DFT results

crystal, symmetry, system, experiment, theory, remark, result
Ag1 Ga1 Mg2 Se4, Pmn21, under biaxial strain of +2.4% in the (010) plane, -, r²SCAN, -, a 8.658 angstrom; unit-cell parameter b 6.926 angstrom; lattice parameter c 6.983 angstrom; crystallographic density D_x 4.300 g/cm³; avg. NN distance r_NN 2.496 angstrom; shortest bond length from Mg to its first coordination sphere 2.581 angstrom
Mo1 O3, Pm-3m, -, "Mo1 O3 (orthorhombic alpha, Pnma): highest zone-centre phonon = 996 cm⁻¹ (300 K, micro-Raman)", GGA-PBEsol, without LO-TO splitting, highest phonon wavenumber at q = 0 (without LO–TO splitting) 538 cm⁻¹
SrMn2ZrO6, P4/mmm, at 12 GPa, -, AM05, -, net spin moment 0.5 μ_B/atom
Au4 Li1, R-3m, -, -, PET-MAD-S 1.6 (machine-learned potential), -, volume 17 A^3/atom